DFT results

Experimentally, ZnTiO3 (R-3) has a formation enthalpy of -309.1 kcal/mol (298 K). zinc metatitanate (space group P-1) was studied in DFT (r2SCAN), where its formation energy equals -2.53 eV/atom. PtInF6 (space group C2/m) was studied in r²SCAN+D3(BJ), where its formation energy equals -1.92 eV/atom. Al3B2P4As (space group Cm) was studied in DFT (LDA) (remark: doubtful: it includes the strain energy of another functional's geometry), where its formation energy equals -0.33 eV/atom. Within hybrid DFT (HSE06), BaSI (space group C2/m) is found to have a formation energy of -1.83 eV/atom. Within DFT (r2SCAN), Cd3Hg2Se2Te3 (space group Cm) is found to have a formation energy of -0.45 eV/atom. Within DFT (r2SCAN), Zr8Au (space group I4/mmm) is found to have a formation energy of -0.08 eV/atom. Hf2Nb2Ta3TiC8 (space group P1) was studied in r²SCAN+SOC (remark: doubtful: it includes the strain energy of another functional's geometry), where its formation energy equals -0.89 eV/atom. Co14AgRh (space group Cm) was studied in MACE-MPA-0 (machine-learned potential), where its formation energy equals 0.12 eV/atom. NaMg2InSe4 (space group Ama2) was studied in DFT (r2SCAN), where its formation energy equals -1.20 eV/atom. Within PET-MAD-S 1.6 (machine-learned potential), BaTa2Se5S (space group Cm) is found to have a formation energy of -1.11 eV/atom. In experiments on NiPt (P4/mmm), the formation enthalpy is -19 kJ/mol, or -0.096 eV/atom (298 K, calorimetry). NiPt (space group P2/m) was studied in hybrid DFT (HSE06) (remark: doubtful: it includes the strain energy of another functional's geometry), where its formation energy equals -0.32 eV/atom. BaZn2 (space group Imma) was studied in PET-MAD-S 1.6 (machine-learned potential), where its formation energy equals -0.22 eV/atom. Cu2SiS3 (space group Cmc2_1) was studied in mBEEF (remark: doubtful: it includes the strain energy of another functional's geometry), where its formation energy equals -0.49 eV/atom. Pd2Bi2TeSe (space group P21) was studied in DFT (PBEsol), where its formation energy equals -0.37 eV/atom. ordered Ta0.75Nb0.25Zn (space group I4mm) was studied in mBEEF, where its formation energy equals 0.17 eV/atom. Al6N5As (space group P31m) was studied in MACE-MPA-0 (machine-learned potential), where its formation energy equals -1.14 eV/atom.